Calculated properties

| Formula | Space group | Functional | V/N [A^3/atom] | experiment |
|---|---|---|---|---|
| hcp Al | P63/mmc | PET-MAD-S 1.6 (machine-learned potential) | 16.0 | Al (Fm-3m): volume = 16.60 Å³/atom (diffraction) |